Computed values

TaW2 (I4/mmm); DFT-PBE; lowest optical-branch frequency at the BZ center (negative for an imaginary mode): 158.3 cm^-1
AgAl (P63/mmc); rev-vdW-DF2; cell volume per atom: 17.1 Å^3/atom [experiment: AgAl (R-3m): volume = 17.18 Å³/atom (diffraction)]
ZrTaC2 (P4/mmm); DFT-PBE; formation energy: -0.83 eV/atom
ZrScRu2 (P4/mmm); DFT-PBEsol; cell volume per atom: 16.3 Å^3/atom